Simulation summary

formula & space group & system & method & remark & result & observed \\
\hline
Sn$_{3}$CdS$_{4}$ & No. 166 & - & PET-MAD-S 1.6 (machine-learned potential) & - & G$_{Hill}$ 23.09 GPa; E$_{Hill}$ 61.44 GPa; elastic stiffness c11 84.77 GPa; elastic stiffness c12 46.28 GPa; elastic stiffness c13 48.64 GPa; elastic stiffness c33 87.96 GPa & - \\
delta2-molybdenum mononitride & - & +2% uniaxial deformation along [1$\bar{1}$00], cell otherwise fixed & DFT-PBE & doubtful: the k-mesh, or the interpolation on it, may be too coarse & density of states within about 0.2 eV of the Fermi energy 0.489 states/eV per atom; avg. Fermi velocity v$_{F}$ 6.646 10⁵ m/s & - \\
Mo$_{2}$WTiSe$_{6}$Te$_{2}$ & No. 8 & ε$_{biax}$ = +0.5% in the (100) plane & PBE+D3(BJ) & - & mean atomic volume 21.2 A^3/atom & - \\
TiCrN$_{2}$ & No. 123 & - & MACE-MPA-0 (machine-learned potential) & without LO-TO splitting & maximum zone-center phonon frequency (no LO-TO splitting) 415 1/cm & - \\
Ti$_{2}$PbBaO$_{6}$ & No. 25 & +3% biaxial strain in (100), no Poisson relaxation & AM05 & doubtful: it relaxed to a cell whose proportions differ from the given one's by over 8% & harmonic average of the effective mass of holes over crystal directions 1.181 m0; strain energy E$_{s}$ 13.31 meV per atom; avg. in-plane stress (+ = tension) 5.321 GPa & - \\
rh-diindium trioxide & - & - & HSE06@PBE & - & calculated lowest direct band-gap energy E$_{dir}$ 2.404 eV & In2O3 (Ia-3): optical gap 3.7 eV \\
Ba4InNbO8 & C2/m & at 3 GPa & DFT-r2SCAN & doubtful & CBM effective mass 2.33 m0 & - \\
ZnMgO$_{2}$ & No. 59 & - & DFT-r2SCAN & - & a 2.999 angstrom; unit cell dimension b 4.234 angstrom; lattice parameter c 11.99 angstrom; density 5.308 g/cm³; average nearest-neighbor distance 2.105 angstrom; smallest first-neighbour distance of oxygen 2.092 angstrom & - \\
AlAuMn$_{2}$ & No. 47 & ε$_{biax}$ = -1.5% in the (001) plane & DFT-r2SCAN & - & magnetization M 1.74 μB per atom & - \\
SnSi$_{7}$C$_{8}$ & No. 156 & - & MACE-MPA-0+D3(BJ) (machine-learned potential) & - & formation enthalpy -0.13 eV/atom & - \\
SiSn & No. 186 & - & DFT (LDA) & - & K$_{0}$ 66 GPa & - \\
Ni$_{2}$Pt$_{2}$GeSi & No. 8 & - & r2SCAN+rVV10 & - & mean atomic volume 14.1 A^3/atom & - \\
MnI$_{2}$ (manganous iodide) & No. 123 & - & PBE+D3(BJ) & not the ground state; doubtful & lattice parameter c 4.255 angstrom & - \\
HgK$_{2}$As & No. 194 & +2% biaxial strain in (10$\bar{1}$0), no Poisson relaxation & DFT-PBE & - & density of states within about 0.2 eV of the Fermi energy 0.456 states/eV per atom & - \\
MoWSe$_{4}$ & No. 51 & - & PBE+D3(BJ) & - & largest W–ligand distance in the first coordination shell 2.534 angstrom & - \\
SnHf$_{2}$SiO$_{8}$ & No. 119 & - & MACE-MPA-0 (machine-learned potential) & - & lowest Γ-point phonon frequency excluding acoustic modes (imaginary reported as negative) 57.13 1/cm & - \\
AlGaBaTe$_{4}$ & No. 23 & - & DFT (LDA) & - & mean atomic volume 33.0 A^3/atom & - \\
CrInCa$_{2}$O$_{5}$ & No. 46 & - & PBE+U & - & mean atomic volume 14.4 A^3/atom & - \\
Hg$_{2}$MgSeTe$_{2}$ & No. 156 & +2.25% shear, axes [0001] and [11$\bar{2}$0] & DFT-r2SCAN & - & strain energy E$_{s}$ 0.619 meV per atom; shear stress σ$_{s}$ 0.268 GPa & - \\
SnGeSe$_{2}$ & No. 36 & - & rev-vdW-DF2 & - & density 5.646 g/cm³; average nearest-neighbor distance 2.703 angstrom; a 5.860 angstrom; unit cell dimension b 5.897 angstrom; lattice parameter c 11.89 angstrom; avg. 1NN shell distance (Se site) 2.725 angstrom & - \\
NbAg3 & Pm-3m & - & DFT-PBE & - & calculated E$_{gap}$ 0.00 eV & - \\
hcp Sc & P63/mmc & - & DFT-PBEsol & - & density 3.156 g/cm³; average nearest-neighbor distance 3.169 angstrom; a 3.278 angstrom; lattice parameter c 5.084 angstrom; average distance from the Sc site to its 12 nearest neighbors 3.223 angstrom & density 2.992 g/cm³ (alpha, hcp, 298 K, pycnometer), a = 3.31, c = 5.27 Å (293 K) \\
Co$_{8}$Nb$_{3}$Ta & No. 115 & - & MACE-MPA-0 (machine-learned potential) & - & elastic stiffness c44 79.66 GPa; Poisson's ratio (Voigt–Reuss–Hill average) 0.359; longitudinal wave speed c$_{L}$ in a polycrystal 5.751 km s⁻¹; polycrystalline transverse sound velocity 2.695 km s⁻¹; Debye temperature from elastic constants 386.5 K & - \\
Sn$_{3}$Si$_{5}$C$_{4}$Ge$_{4}$ & No. 6 & - & TPSS & - & calculated E$_{gap}$ 0.00 eV & - \\
AuBiCr2O6 & R3 & - & PBE+U & - & formation enthalpy -1.54 eV/atom & - \\
Hf$_{2}$SrBaO$_{6}$ & No. 160 & with the lattice vectors of BaSrTi$_{2}$O$_{6}$ & DFT-PBE & - & average nearest-neighbor distance 2.172 angstrom; average distance from the Hf site to its 3 nearest neighbors 2.007 angstrom & - \\
ScTeCl & - & sheet, -1% uniaxial strain along a shortest lattice vector & DFT (LDA) & - & valence band maximum below the vacuum level 7.05 eV & - \\
Ga$_{6}$AsSb$_{5}$ & No. 8 & ε$_{biax}$ = +0.5% in the (001) plane & DFT-r2SCAN & - & a 18.70 angstrom; unit cell dimension b 4.313 angstrom; lattice parameter c 8.563 angstrom; density 5.447 g/cm³; average nearest-neighbor distance 2.594 angstrom; smallest first-neighbour distance of gallium 2.494 angstrom & - \\
Ti$_{2}$YLaO$_{6}$ & No. 123 & - & DFT-PBEsol & - & a 3.875 angstrom; lattice parameter c 7.740 angstrom; density 5.993 g/cm³; average nearest-neighbor distance 2.088 angstrom & - \\
Al$_{6}$PAs$_{5}$ & No. 6 & ε$_{biax}$ = -1.5% in the (001) plane & DFT-PBEsol & - & CBM effective mass 0.30 m0 & - \\
Cu$_{3}$Pd$_{3}$Sb$_{2}$ & No. 25 & - & LAK & - & density of states within about 0.2 eV of the Fermi energy 0.370 states/eV per atom & - \\
hexagonal lanthanum tribromide & No. 176 & - & vdW-DF2 & - & mean atomic volume 34.0 A^3/atom & volume 30.98 Å³/atom (diffraction) \\